Computed values

orthorhombic Pb<sub>2</sub>ZrSnO<sub>6</sub> [Pmm2, #25] / DFT (PBE) / cell parameter a 4.159 Å / lattice parameter b 8.269 Å / c 4.250 Å / ρ 8.182 g cm⁻³ / average nearest-neighbor distance 2.148 Å / mean separation ⟨d⟩ between zirconium and its 6 closest neighbors 2.111 Å
rutile iridium oxide / DFT (PBE) (remark: doubtful) / average nearest-neighbor distance 1.981 Å / cell parameter a 4.540 Å; vs experimental value: a = 4.49, c = 3.14 Å (rutile)
hexagonal BN (boron nitride) [P-6m2, #187], 2D sheet, thickness of 5 layers / DFT (PBE) / ionization potential 5.8 eV
tetragonal Ce1 Fe2 Si2(101) surface [I4/mmm], film thickness 7.3 Å / DFT (LDA) (remark: doubtful) / density of electronic states g(E) within roughly 0.2 eV on either side of the Fermi level 1.122 states/eV per atom
(001) orthorhombic CoFe surface [Imma, #74], 11.9 Å thick film / DFT (LDA) / magnetic moment per atom 2.2 μB per atom
(10-10) rhombohedral NiPt surface [R-3m, #166], 6.3 Å thick film / MEAM (force field) / E<sub>surf</sub> 1.9 J m-2
(11-20) 2H-aluminum phosphide surface, 3.9 Å thick film / hybrid DFT (HSE06) / ionization potential 6.5 eV
(110) tetragonal Ir<sub>4</sub>Pt surface [I4/m, #87], 4.3 Å thick film / DFT (PBEsol) / E<sub>surf</sub> 3.4 J m-2
orthorhombic Ta<sub>2</sub>NbC<sub>3</sub> [Immm, #71], neutral point defect v<sub>Ta</sub>, 30-atom supercell, elemental reference states / DFT (PBE) / defect formation energy 3.9 eV
AuAg2 [P-3m1], In substituting for Ag, 5.56% In / DFT (PBE) / cell parameter a 2.948 Å / c 7.171 Å / average distance from the dopant site to its 12 nearest neighbors 2.959 Å / relative variation of the volume per atom 0.873 %
cubic ordered Mg<sub>0.25</sub>Zn<sub>0.75</sub>O [Pm-3m, #221] / hybrid DFT (HSE06) / computed energy band gap 2.7 eV; vs experimental value: Mg0.25Zn0.75O (alloy, P63mc): band gap = 3.83 eV (film, optical absorption)
(001) monoclinic CoAl<sub>5</sub> surface [P2/m, #10], 6.5 Å thick film / DFT (PBE) / computed energy band gap 0.0 eV
fcc gold / RPBE / bulk elastic modulus 122 GPa; vs experimental value: bulk modulus = 180 GPa (fcc)
triclinic Cd<sub>2</sub>Mg<sub>3</sub>ZnO<sub>6</sub> [P1, #1] / DFT (r2SCAN) / formation energy per atom -2.1 eV atom⁻¹
(100) tetragonal KH<sub>2</sub>N surface [P4<sub>2</sub>/ncm, #138], 9.9 Å thick film / DFT (r2SCAN) / ionization potential 3.8 eV
monoclinic ordered Ga<sub>0.5</sub>Al<sub>0.5</sub>As [Cm, #8] / HSE06@PBE / computed width of the largest electronic gap close to E<sub>F</sub> 1.609 eV / computed E<sub>gap</sub> (HOMO-LUMO) 1.609 eV
monoclinic In<sub>6</sub>PAs<sub>3</sub>Sb<sub>2</sub> [Cm, #8], point defect Cd<sub>In</sub> (site 2 of 6), 1/12 substitution / PET-OMat-S (machine-learned potential) / substitutional energy 0.1 eV
(11-20) trigonal Ga<sub>2</sub>AlN<sub>3</sub> surface [P3m1, #156], 8.0 Å thick film / RPBE (remark: doubtful: it includes the strain energy of another functional's geometry) / E<sub>surf</sub> 1.7 J m-2
NaCl-type strontium sulfide / PET-OMAD-S (machine-learned potential) / mean atomic volume 27 Å3/atom; vs experimental value: volume = 27.27 Å³/atom (diffraction)
TiMoS2Se2 [P-6m2], Sb substituting for Ti, 1 in 4 / PBE+D3(BJ) / cell parameter a 3.338 Å / c 12.08 Å / average distance from the dopant site to its 6 nearest neighbors 2.589 Å / relative variation of the volume per atom 3.128 %
trigonal InAl<sub>2</sub>BP<sub>4</sub> [P3m1, #156], neutral point defect v<sub>Al</sub> (site 2 of 2), 32-atom supercell, elemental reference states / PBE+D3(BJ) (remark: doubtful: it includes the strain energy of another functional's geometry) / defect formation energy 3.8 eV
trigonal La<sub>2</sub>LuScO<sub>6</sub> [P3m1, #156] / DFT (r2SCAN) / effective mass of electrons 1.29 m_e
(10-11) trigonal Ge<sub>2</sub>Sn surface [P-3m1, #164], slab thickness 3.5 Å, H-passivated / DFT (PBE) (remark: doubtful) / density of electronic states g(E) within roughly 0.2 eV on either side of the Fermi level 0.025 states/eV per atom
tetragonal LaIrSi<sub>3</sub> [I4mm, #107], neutral point defect La<sub>i</sub>, 25-site supercell / DFT (PBEsol) / displacement d<sub>max</sub> of the most displaced host atom 2.269 Å
trigonal BiTeI (bismuth telluroiodide) [P3m1, #156], 2D sheet, 1-layer / PBE+D4 (remark: doubtful) / ionization potential 5.5 eV
(100) orthorhombic HfZr<sub>5</sub>Au<sub>2</sub>Ag surface [Fmm2, #42], 6.9 Å thick film / SevenNet-0 (machine-learned potential) / E<sub>surf</sub> 1.4 J m-2
BC8 tin / PET-OMAD-S (machine-learned potential) / mean atomic volume 31 Å3/atom; vs experimental value: Sn (I41/amd): volume = 27.06 Å³/atom (298 K, diffraction)
(0001) hexagonal Mo<sub>3</sub>InSe<sub>3</sub> surface [P6<sub>3</sub>/m, #176], 4.5 Å thick film / DFT (r2SCAN) (remark: doubtful: it includes the strain energy of another functional's geometry) / E<sub>surf</sub> 0.9 J m-2
(100) orthorhombic TiNiSi<sub>2</sub> surface [Pmn2<sub>1</sub>, #31], 3.8 Å thick film / DFT (PBE) / work function φ 4.5 eV
half-Heusler MgCuBi [F-43m] / DFT (PBE) / density of electronic states g(E) within roughly 0.4 eV on either side of the Fermi level 0.180 states/eV per atom
monoclinic ordered WSe<sub>1.5</sub>Te<sub>0.5</sub> [C2/m, #12], 2D sheet, 1-layer / PET-OMat-S (machine-learned potential) (remark: doubtful: it includes the strain energy of another functional's geometry) / formation energy per atom -0.4 eV atom⁻¹
WMoO4 [P-6m2], neutral O interstitial, 24-atom cell, from the pure elements / DFT (r2SCAN) (remark: doubtful: it includes the strain energy of another functional's geometry) / defect formation energy 3.2 eV